At the r2SCAN level, Ge: germanium with 2 N and 1 Si added, in charge state +2, structure f9b26f shows an energy from the start of -1.22 eV.

According to PBE, a Cu2ZrGa(110) slab in Fm-3m, No. 225 has a work function of 4.28 eV.

According to r2SCAN, IrSnSb in F-43m, No. 216 has a volume of 21.9 Å³/atom.

According to r2SCAN, monoclinic GaAlO3 in C2/m, No. 12 has a net moment of 0.00 μB/atom.

At the r2SCAN level, a MgCuAs(100) slab in F-43m, No. 216 shows a surface energy of 0.87 J/m2.

At the r2SCAN level, ThRh2Ge2 in I4/mmm, No. 139 shows a volume of 18.1 Å³/atom.

According to HSE06+D3, Rb2LiBi in P63/mmc has a net moment of 0.00 μB/atom.

At the PET-MAD, on a structure that it relaxed and DFT didn't level, the (111) surface of TbNi4Zn in F-43m shows an adsorption energy of C by a learned potential, which relaxed the structure of 1.71 eV, an adsorption energy of O by a learned potential, which relaxed the structure of -0.98 eV and an adsorption energy of C less that of O by a learned potential, which relaxed the structure of 2.69 eV.

According to VASP (mBJ), a 1.1-micrometre layer of Ga2AsP containing 1 × 10¹⁵ dopant atoms per cubic centimetre has a breakdown voltage of 51.1 V, an electrons' drift velocity at breakdown of 0.573 10⁷ cm/s and a field at which holes ionise 10⁴ times per cm of 0.467 MV/cm.

According to r2SCAN, the H_i defect in LaPd in Cmcm, No. 63 has a binding energy of one added H atom of 0.66 eV, a volume that one added H atom takes up of 1.6 Å³ and a change of the cell's net moment with one H atom added of 0.00 μB.

At the HSE with spin-orbit coupling, exact exchange interpolated by composition level, GaIn3As4 (strain: −1%) shows a height of the lowest X or L valley of 0.594 eV.

According to VASP (tuned hybrid, single points), a hole in corundum In2O3 at strains of +0.7% and 0% has a self-trapping energy of 0.442 eV, a hopping barrier of 0.251 eV and an optical depth of 1.70 eV.

At the HSE06 level, ilmenite NaBiO3 in R-3 shows a volume of 14.4 Å³/atom. As measured, it has a volume of 14.30 Å³/atom (diffraction).

According to r2SCAN+rVV10, a stannic sulfide(001) slab in P4_2/nmc, No. 137 has a surface energy of 0.15 J/m2.

According to r2SCAN, WOs2 in P2_1/m, No. 11 has an energy of formation of -0.01 eV/atom.

According to HSE06, with the vacuum from r2SCAN+rVV10, a BiBr2Cl(001) slab in C2/m, No. 12 has an ionisation energy by HSE06 of 7.69 eV and an electron affinity by HSE06 at the most stable face of 4.11 eV.

At the r2SCAN+rVV10 level, dipotassium tetrafluorozincate in I4/mmm, No. 139 shows a volume of 15.0 Å³/atom. Experiment gives K2ZnF4 (I4/mmm) a volume of 15.42 Å³/atom (diffraction).

At the r2SCAN+rVV10 level, PbLaOSe2 in P4/nmm, No. 129 shows an energy of formation of -1.89 eV/atom.

At the r2SCAN+rVV10 level, Sr4AsCl5 in Immm, No. 71 shows a volume of 30.4 Å³/atom.

According to r2SCAN+rVV10, CsTlF2 in P4/nmm, No. 129 has a net moment of 0.00 μB/atom.

At the VASP (PBEsol with hybrid band edges) level, arsenic-doped CuGaSe2 with a dopant concentration of 10^18.5 cm⁻³, grown at 600 °C with anion and copper shares of 1 and 1 respectively shows a log10 of the holes per cm³ of 13.45, a log10 of the compensating charge per cm³ of 19.81 and a supersaturation of -0.0492 eV.

At the r2SCAN level, NdNiGe3 in I4mm, No. 107 shows a density of 7.61 g/cm³, an energy above competing phases of 63 meV/atom and a states at Fermi level of 0.21 per eV per atom.

According to r2SCAN, delafossite LaCuO2 has a hole self-trapping energy of 0.43 eV and a depth of the self-trapped hole's level of 1.02 eV.

According to HSE06, strontium lanthanum gallate in I4mm, No. 107 has a calculated band gap of 4.83 eV.